DFT results

CdMg2S4Zn [No. 8] (R3m-type ordering) was studied in HSE06, where its lattice constant a equals 6.924 Å, its b-axis length equals 3.998 Å, its c-axis length equals 13.29 Å, its mass density equals 3.250 g cm⁻³ and its average nearest-neighbor distance equals 2.424 Å.
Within HSE06, Al3Ru4Ti [No. 123] is found to have an electronic density of states near the Fermi level (within about 0.2 eV) of 0.515 states/eV per atom.
BaCu2P2 [No. 139] (+1.2% equibiaxial strain in (100)) was studied in PET-OMat-S (machine-learned potential), where its atomic volume equals 20 A^3/atom.
Within PBEsol, Nb2Co4AlGa [P4/mmm] (P4/mmm order with 67% unlike pairs) is found to have a net magnetic moment μ of 0.4 μB/atom.
Within PBEsol, AsBr2Ca3Cl [No. 123] is found to have a c33 of 89.56 GPa, a c44 of 17.79 GPa, a polycrystalline Poisson's ratio ν (Hill average) of 0.233, a polycrystalline P-wave velocity of 4.679 km s⁻¹, a transverse elastic wave velocity in the polycrystal of 2.760 km s⁻¹ and an elastic-constant Debye temperature TD of 299.9 K.
CN2Na2 [No. 12] (+1% equibiaxial strain in (001)) was studied in TASK, where its mh* (harmonic average over directions) equals 2.512 m0.
Fe5Al [C2/m] (no spin) was studied in PBEsol, where its electronic density of states near the Fermi level (within about 0.2 eV) equals 1.605 states/eV per atom and its E − EFM (reference started ferromagnetic) equals 155.4 meV per Fe atom.
Within r²SCAN, AlCuNiSc [No. 164] is found to have a formation energy from the elements of -0.5 eV atom⁻¹.
MnN2Si [No. 194] was studied in HISS (remark: not the ground state), where its net magnetic moment μ equals 0.8 μB/atom.
Within PBEsol, Pd7Ti [No. 225] (at a pressure of 3 GPa) is found to have an electronic density of states near the Fermi level (within about 0.2 eV) of 1.079 states/eV per atom, a Hill shear modulus of 78.17 GPa, a VRH Young's modulus of 209.8 GPa, a c11 of 279.8 GPa, a c12 of 192.2 GPa and a c44 of 115.2 GPa.
Within PBEsol, CrCu2Pd5 [No. 139] (remark: not the ground state) is found to have a lowest q = 0 optical phonon frequency ν_opt (minus sign if imaginary) of 109.7 cm^-1.
Ca3NaO9Ta2 [No. 164] was studied in PBEsol, where its electronic density of states near the Fermi level (within about 0.4 eV) equals 0.533 states/eV per atom.
Within HSE06, AuIn3Sr [No. 107] is found to have a formation energy from the elements of -0.5 eV atom⁻¹.
Hf2ZrS3Se3 [Cm] was studied in r²SCAN+D3(BJ), where its calculated min. direct gap equals 1.066 eV.
Within r²SCAN, RhTa [No. 221] (at the lattice parameters of ScRh) is found to have an electronic density of states near the Fermi level (within about 0.2 eV) of 1.392 states/eV per atom and an average Fermi velocity of 4.359 10⁵ m/s.
Within PBEsol, Zr4WMn5 [P4/mmm] (on the lattice of Ti4WMn5) is found to have an incompressibility of 328 GPa.
Ga5P3As2 [C2] was studied in HSEsol, where its E_onset (α = 10 μm⁻¹) equals 2.972 eV, its optical reflectivity at a wavelength of 589 nm equals 31.51 %, its real part of the complex refractive index at 589 nm equals 3.559, its optical extinction coefficient at a wavelength of 589 nm equals 0.028, its real part of the complex refractive index at 193 nm equals 2.006 and its optical extinction coefficient at a wavelength of 193 nm equals 2.899.
Within PBEsol, K2SeCl2Br4 [I4/m] (remark: doubtful) is found to have a mh* (harmonic average over directions) of 2.563 m0.
Ga2BPAs2 [Imm2] was studied in HSE06, where its atomic volume equals 19 A^3/atom.
Ni2Al3 [I4/mmm] (+2.4% uniaxial strain along [100]) was studied in N12, where its calculated VBM–CBM gap equals 0.0 eV.
Within PBEsol, Ag3Al3Ba2SrY3 [No. 44] is found to have an atomic volume of 27 A^3/atom.
Within SevenNet-0 (machine-learned potential), Cd7HgS6Se2 [No. 156] is found to have a c44 of 11.45 GPa, a polycrystalline Poisson's ratio ν (Hill average) of 0.375, a polycrystalline P-wave velocity of 3.602 km s⁻¹, a transverse elastic wave velocity in the polycrystal of 1.611 km s⁻¹ and an elastic-constant Debye temperature TD of 179.8 K.
Within HSE06, Ba2CdO6U [No. 225] is found to have a formation energy from the elements of -2.8 eV atom⁻¹.
Experimentally, InN (P63mc) has a band gap of 0.7 eV (photoluminescence). InN [No. 136] was studied in r²SCAN+rVV10 (remark: doubtful: the gap is so narrow that the bands may be crossed or inverted), where its calculated VBM–CBM gap equals 0.1 eV.